First-principles data

Compound & Space group & Case & Method & Remark & Result & observed \\
\hline
Cu2ZnSiS4 & Pc & no spin & r2SCANh & - & volume 18 A^3/atom & Cu2ZnSiS4 (Pmn21): volume = 18.26 Å³/atom (296 K, diffraction) \\
wurtzite LiBr & P6$_3$mc & - & r²SCAN & - & B$_0$ 21 GPa & LiBr (Fm-3m): bulk modulus = 23 GPa (298 K) \\
monoclinic O6 Pa2 Sr1 & C2/c & pH: 7 & a Pourbaix diagram (r2SCAN, with tabulated energies of ions and oxides) & - & Pourbaix decomposition energy at pH 7 and 1.23 V 0.00 eV atom⁻¹; dissolved plus gaseous atom fraction on an O- and H-free basis (pH = 7, E = 1.23 V) 0.0 %; V(O-containing solid products)/V(parent) at pH 7, E = 1.23 V 0.0 & - \\
Pd(BF4)F & P4/n & - & r²SCAN & - & maximum atomic magnetic moment μ$_{max}$ 1.34 μB; μ_0M_s 0.00 T; lowest energy among non-FM spin configurations, referenced to FM -151 meV per magnetic atom & - \\
Sr2Pd2Ge & Fdd2 & - & r²SCAN & - & crystal density 6.40 g/cm³; energy relative to competing phases -40 meV/atom; cohesive energy 3.89 eV atom⁻¹; DOS at E$_F$ 0.10 per eV per atom & - \\
monoclinic Eu2 Pd1 Rh1 & P2$_1$/m & - & r²SCAN & the magnetic order is undecided & magnetic moment 3.4 μ_B/atom & - \\
monoclinic F1 Hf1 N1 & Cc & - & r²SCAN & - & magnetic moment 0.0 μ_B/atom & - \\
orthorhombic ordered Cs$_{0.5}$Rb$_{0.5}$Au & Cmcm & - & PBE & - & crystal density 4.80 g/cm³; energy relative to competing phases 43 meV/atom; cohesive energy 2.15 eV atom⁻¹ & - \\